Computed values

With PBE+D3(BJ), we obtain for tetragonal Fe₃SeTe₂ in P4mm, tetragonal (+3% [100] uniaxial strain) a net magnetic moment of 0.98 μB per atom.
With PET-OMat-S (machine-learned potential), we obtain for siegenite (CoNi₂S₄) a volume of 14.7 Å³ per atom.
Calculations on monoclinic CoPt₂Ni₃ in Cm, monoclinic (under biaxial strain of +2.4% in the (100) plane, other dimensions fixed) with MACE-MPA-0 (machine-learned potential) yield an energy relative to the unstrained cell of 20.22 meV/atom and a mean in-plane stress, positive in tension of 9.866 GPa.
With SevenNet-0 (machine-learned potential), we obtain for orthorhombic FeCoB₂ in Amm2, orthorhombic (remark: without LO-TO splitting) a highest zone-center phonon frequency of 687 cm⁻¹.
Calculations on cubic calcium monosilicide in F-43m, cubic with revPBE (remark: doubtful: it includes the strain energy of another functional's geometry) yield a formation energy of 0.77 eV per atom. Experiment gives CaSi (Cmcm) a formation enthalpy of -99.21 kJ/mol, or -0.5141 eV/atom (powder, 298 K, Knudsen effusion mass spectrometry and microbalance).
With PBE, we obtain for ScMo2Cr in P2/m (-2% biaxial strain in the (100) plane) a volume of 15.5 Å³ per atom.
Calculations on trigonal SrBi₂O₆ in P-31m, trigonal (+1.5% [0001] uniaxial strain) with PBEsol yield a mean transverse strain of -0.271 %.
With r²SCAN, we obtain for monoclinic In₄Al₂N₄AsP in Cm, monoclinic (+3% [010] uniaxial strain) a lattice constant a of 13.11 Å, a lattice constant b of 3.805 Å, a lattice constant c of 8.705 Å, a density of 5.370 g/cm³, a mean distance to the nearest neighbour of 2.093 Å and a shortest distance from As to its first shell of neighbours of 2.371 Å.
With r²SCAN, we obtain for trigonal Hg₃Zn₃SeTe₅ in P3m1, trigonal a lattice constant a of 4.420 Å, a lattice constant c of 21.96 Å, a density of 6.769 g/cm³, a mean distance to the nearest neighbour of 2.677 Å, a shortest distance from Hg to its first shell of neighbours of 2.665 Å and a longest distance from Hg to its first shell of neighbours of 2.809 Å.
With HSE06, we obtain for an ultrathin sheet of molybdenum ditelluride (biaxial in-plane strain ε = +0.5%) a calculated smallest direct gap of 1.504 eV.
With HSE06@PBE, we obtain for KBiHf2O6 in Amm2 (+3% biaxial strain in the (001) plane) a calculated band gap of 4.80 eV.
With MACE-MPA-0 (machine-learned potential), we obtain for Zr2N2O in I4/mmm a volume of 18.3 Å³ per atom.
With revTPSS, we obtain for hexagonal Na₆CTe in P-6m2, hexagonal a calculated band gap of 0.00 eV.
With PBE, we obtain for an ultrathin sheet of tin diiodide (remark: without LO-TO splitting) a highest zone-center phonon frequency of 140 cm⁻¹.
With PBE+D3(BJ), we obtain for hexagonal TiSSe in P6₃mc, hexagonal a density of 4.462 g/cm³, a mean distance to the nearest neighbour of 2.468 Å, a lattice constant a of 3.380 Å, a lattice constant c of 11.96 Å and a mean distance from the Ti site to its 6 nearest neighbours of 2.495 Å.
Calculations on hexagonal Ta₂Nb₃P₅ in P-6m2, hexagonal with PBEsol yield a volume of 15.5 Å³ per atom.
With optB88-vdW, we obtain for ReSSe in P63mc a lowest optical phonon at the zone centre (negative if imaginary) of 25.63 cm⁻¹.
With GLLB-SC, we obtain for Ta3N5 in Imm2 (-1.5% biaxial strain in the (001) plane) a calculated smallest direct gap of 2.767 eV.
With PBEsol, we obtain for orthorhombic Fe₃Co₃Ni₂ in Pmmm, orthorhombic a volume of 10.7 Å³ per atom.
With PBEsol, we obtain for trigonal SbGaP₂ in P3m1, trigonal a volume of 23.9 Å³ per atom.
Calculations on cubic barium tin oxide (relaxed from Pmmm) with PBE (remark: doubtful) yield a longitudinal speed of sound in a polycrystal of 5.911 km/s, a transverse speed of sound in a polycrystal of 3.588 km/s and an elastic Debye temperature of 477.9 K. In experiments on BaSnO3 (Pm-3m), the longitudinal speed of sound is 6150 m/s (cubic, single crystal, 298 K), the transverse speed of sound is 3814 m/s (ceramic, 95% dense, ultrasonic pulse-echo) and the Debye temperature is 522 K (polycrystal, 95% dense, from elastic constants, ultrasonic pulse-echo sound speeds).
With PET-MAD-S 1.6 (machine-learned potential), we obtain for cubic gallium(III) phosphide in F-43m, cubic (keeping the InP lattice) (remark: without LO-TO splitting) a highest zone-center phonon frequency of 263 cm⁻¹. As measured, unstrained GaP (zinc blende, F-43m) has a highest zone-centre phonon of 367 cm⁻¹ (Raman spectroscopy).
With rev-vdW-DF2, we obtain for monoclinic CrNbTe₄ in P2/m, monoclinic a volume of 26.1 Å³ per atom.
With PET-OMat-S (machine-learned potential), we obtain for zinc blende ZnSe in F-43m, cubic (-0.5% biaxial strain parallel to (001)) an energy relative to the unstrained cell of 0.280 meV/atom and a mean in-plane stress, positive in tension of -0.378 GPa.